Simulation summary

## 2H-tungsten(IV) sulfide
rev-vdW-DF2 results
lowest zone-center optical phonon frequency (negative if imaginary): 26.08 cm^-1
Tr(κ_L)/3 at 300 K: 118.1 W m⁻¹ K⁻¹
in-plane (⊥ c) lattice thermal conductivity at 300 K: 175.7 W m⁻¹ K⁻¹
κ_L,c(300 K): 3.017 W m⁻¹ K⁻¹
experiment: thermal conductivity 53 W/(m K) (bilayer), thermal conductivity 124 W/(m K) (in the basal plane, 295 K), thermal conductivity 2.9 W/(m K) (along c, 295 K, frequency-domain thermoreflectance)

## half-Heusler NbRuSb [F-43m]
PBEsol results
average volume per atom: 19.2 Å³/atom

## SrPbSn2O6 [R3]
PBEsol results
electron band mass: 0.63 m_0

## Ge5Si [I-4m2]
PBEsol results
remark: without LO-TO splitting
ω_max(Γ): 390 cm^-1

## Ag3Al2GaS6 [P31m]
r²SCAN results
average volume per atom: 18.5 Å³/atom

## MnAg2AuS4 [I-42m], +1% biaxial strain in the (001) plane, other dimensions held
PBEsol results
lowest zone-center optical phonon frequency (negative if imaginary): -42.54 cm^-1

## Ga3AlN3P [P3m1]
LAK results
DOS near E_F (about ±0.2 eV): 0.041 states/eV per atom

## Hg2SiSeS3 [P1]
r²SCANh results
remark: doubtful: it includes the strain energy of another functional's geometry
energy relative to the composition-weighted average of Hg2SiS4 and Hg2SiSe4 in their I-4 forms: 1.668 meV atom⁻¹

## Be4S3O [Cm]
HSE06 results
computed band gap: 3.48 eV

## Zr3P4 [R-3m]
PBEsol results
E_form: -0.92 eV per atom

## KRhF6 [R-3], at 15 GPa
r²SCAN results
net spin moment: 0.25 μB/atom

## Ta4Nb4NiPd3 [I4mm]
PET-OMAD-S (machine-learned potential) results
remark: without LO-TO splitting
ω_max(Γ): 223 cm^-1

## AgAlSe2O8 [C2/m]
r²SCAN results
remark: doubtful
orientationally averaged effective hole mass (harmonic average): 5.353 m_0

## CdLa2VO6 [R-3]
r²SCAN+D3(BJ) results
net spin moment: 0.10 μB/atom

## NaLiH2S2 [C2]
B1WC results
computed lowest direct band-gap energy E_dir: 4.438 eV

## ZnAl4P4S [R3m]
vdW-DF2 results
computed lowest direct band-gap energy E_dir: 2.102 eV